Computed values

Compound  Symmetry  System  Theory  Remark  Result  experimental value
Co$_{4}$ZnAl$_{3}$  No. 123  lattice fixed to that of Co$_{4}$ZnGa$_{3}$  PET-OMat-S (machine-learned potential)  -  VRH shear modulus G 96.21 GPa; Hill-averaged Young's modulus 238.6 GPa; elastic modulus C$_{11}$ 238.4 GPa; elastic modulus C$_{12}$ 111.8 GPa; elastic modulus C$_{13}$ 108.7 GPa; elastic modulus C$_{33}$ 242.5 GPa  -
Ti$_{3}$MoSi$_{4}$  No. 47  ε$_{biax}$ = +3% in the (001) plane  r²SCAN  -  largest Ti–ligand distance in the first coordination shell 2.903 angstrom; (001) out-of-plane strain -2.666 %  -
Ag$_{3}$AsO$_{4}$  No. 218  ε$_{biax}$ = -2% in the (001) plane  r2SCAN-L  -  density of electronic states g(E) within roughly 0.4 eV on either side of the Fermi level 0.277 states/eV per atom  -
MgZnO$_{2}$  No. 122  ε$_{biax}$ = +0.75% in the (001) plane  HSE06  -  theoretical bandgap energy 3.68 eV  MgZnO2 (alloy, P63mc): band gap = 4.5 eV (film)
CoZr$_{4}$N$_{5}$  No. 87  nonmagnetic calculation  vdW-DF2  doubtful: it includes the strain energy of another functional's geometry  energy difference ΔE relative to the calculation started from ferromagnetic (FM) order 874.2 meV per Co atom  -
Hf4N3  C2/m  -3% biaxial strain in the (001) plane  HSE06  -  theoretical bandgap energy 0.00 eV  -
Ta2Nb2SiC2  R3m  +2.4% biaxial strain in the (0001) plane, other dimensions held  PET-OMat-S (machine-learned potential)  -  strain energy per atom 20.50 meV atom⁻¹; average of the two in-plane principal stresses (tension taken as positive) 9.185 GPa  -
Pb$_{3}$SnSe$_{2}$Te$_{2}$  No. 123  -  PBEsol  -  V/N 30.4 Å3/atom  -
PdCo$_{2}$Pt$_{5}$Ni$_{2}$  No. 10  ε_[100] = +1%, uniaxial  HSE06  -  V/N 14.3 Å3/atom  -
BaAu$_{2}$  No. 65  -  SOGGA  -  theoretical bandgap energy 0.00 eV  -
Y$_{3}$Ni$_{4}$Si$_{4}$  No. 71  -  PBE  -  V/N 16.0 Å3/atom  -
In$_{4}$NPBi$_{2}$  No. 156  -  TM  -  theoretical bandgap energy 0.00 eV  -
Ni3In2Sn3  R-3m  -  HSE06  -  density of electronic states g(E) within roughly 0.2 eV on either side of the Fermi level 0.337 states/eV per atom  -
Sc$_{3}$VRu$_{4}$  No. 166  ε$_{biax}$ = +1.5% in the (0001) plane  rSCAN  -  density of electronic states g(E) within roughly 0.2 eV on either side of the Fermi level 0.537 states/eV per atom  -
AgAuGa$_{2}$Se$_{4}$  No. 82  -  r2SCANh  -  theoretical minimum direct energy gap 0.762 eV  -
MnCo$_{2}$Pd$_{9}$  No. 123  -  TM  -  net magnetic moment μ 0.91 μ_B/atom  -